{"formula": "In₅GaN₃As₃", "sg": "P3m1, No. 156", "case": "under an applied pressure of 10 GPa", "xc": "SCAN", "density of electronic states g(E) within roughly 0.4 eV on either side of the Fermi level [states/eV per atom]": 0.262}
{"formula": "Na₃GaI₄", "sg": "I4/mmm, No. 139", "case": "-3% uniaxial deformation along [110]", "xc": "r2SCAN", "calculated lowest direct band-gap energy E_dir [eV]": 2.195}
{"formula": "calcite-type FeBO₃", "xc": "r2SCAN", "cell parameter a [Å]": 4.625, "cell parameter along the c axis [Å]": 14.45, "volumetric mass density [g/cc]": 4.269, "mean nearest-neighbour distance [Å]": 1.509, "minimum distance from Fe to its nearest neighbors [Å]": 2.025, "maximum distance from Fe to its first-shell neighbors [Å]": 2.025, "measured": "a = 4.626, c = 14.493 Å (rhombohedral calcite structure, single crystal), density = 4.28 g/cm³ (trigonal, 298 K, X-ray density)"}
{"formula": "EuPd₃B", "sg": "Pm3̄m, No. 221", "xc": "LDA (VWN)", "density of electronic states g(E) within roughly 0.2 eV on either side of the Fermi level [states/eV per atom]": 2.056, "spin polarization P close to the Fermi level [%]": 63.44, "largest local spin magnetic moment μ_spin [Bohr magnetons]": 6.591}
{"formula": "Ba₂MgCd₄Al₃", "sg": "P4̄m2, No. 115", "xc": "PBEsol+D3(BJ)", "remark": "doubtful: it includes the strain energy of another functional's geometry", "formation enthalpy [eV per atom]": -0.2}
{"formula": "Mg2C", "sg": "Fm-3m", "case": "-0.75% biaxial strain in the (001) plane", "xc": "PET-MAD-S 1.6 (machine-learned potential)", "energy relative to the unstrained structure [meV/atom]": 1.330, "mean in-plane stress (negative in compression) [GPa]": -2.124}
{"formula": "Fe3CoPdMn", "sg": "P3m1", "case": "at 10 GPa", "xc": "HSE06", "V/N [Å3/atom]": 13}
{"formula": "B₂NP", "case": "two-dimensional crystal, keeping the B₂NAs lattice", "xc": "r2SCAN", "lowest optical phonon frequency at Γ (imaginary shown as negative) [cm-1]": 216.5}
{"formula": "Co₇Al", "sg": "Fm3̄m, No. 225", "xc": "OFR2", "V/N [Å3/atom]": 11}
{"formula": "Ta₂GaC MAX phase", "sg": "P6₃/mmc, No. 194", "xc": "PET-OMat-S (machine-learned potential)", "V/N [Å3/atom]": 14}
{"formula": "Mg₃N₂", "sg": "P3̄m1, No. 164", "case": "(112̄0) biaxial strain, ε = -3%", "xc": "r²SCANh", "calculated lowest direct band-gap energy E_dir [eV]": 3.178, "measured": "unstrained Mg3N2 (Ia-3): band gap = 2.8 eV"}
{"formula": "Hf₂FeAl", "sg": "P4/mmm, No. 123", "xc": "LDA", "formation enthalpy [eV per atom]": -0.3}
{"formula": "wolframite-type MgWO₄", "case": "-0.5% uniaxial deformation along [010]", "xc": "TM", "remark": "doubtful", "mh* (harmonic average over directions) [m0]": 3.559}
{"formula": "rhombohedral LaFeO₃", "sg": "R3̄c, No. 167", "case": "+1% uniaxial deformation along [112̄0]", "xc": "HSE06", "remark": "doubtful: the cells may differ in a second way, such as a distortion that only some of them made, so their differences needn't come from the stated change", "net spin moment [μB/atom]": 1.0, "measured": "unstrained LaFeO3 (orthorhombic perovskite, Pnma): saturation moment per atom = 0.0088 μB (single crystal, in a saturating field, weak ferromagnetic moment of canted antiferromagnet, bulk)"}
{"formula": "Sc₅SeP₄", "sg": "R3̄m, No. 166", "xc": "PBEsol", "formation enthalpy [eV per atom]": -1.6}
{"formula": "FeIn2SnO6", "sg": "R-3", "case": "spins alternating (10-11) planes", "xc": "PBEsol", "V/N [Å3/atom]": 12}